DFT results

r2SCAN gives Be3BN3 (P63/mmc) an atomic volume of 7.7 Å³ per atom.
r2SCAN gives hexagonal NiSi (P6/mmm) an atomic volume of 12.5 Å³ per atom. In the lab, NiSi (Pnma) shows a volume of 12.09 Å³/atom (diffraction).
r2SCAN+rVV10 predicts that trigonal CsScHf3Se8 (P-3m1) has an atomic volume of 33.9 Å³ per atom.
r2SCAN gives tetragonal In3Ti8O4Te8 (P4/mmm) an atomic volume of 24.1 Å³ per atom.
r2SCAN predicts that tetragonal InAl3Sb4 (I-42m) has an atomic volume of 30.8 Å³ per atom.
r2SCAN gives trigonal Tl2Ca4Te5 (P-3m1) an atomic volume of 34.2 Å³ per atom.
r2SCAN+rVV10 gives In3Ga3As2Se6 (Pm) an atomic volume of 26.7 Å³ per atom.
r2SCAN gives trigonal Al2TeO6 (P-31m) an atomic volume of 9.3 Å³ per atom.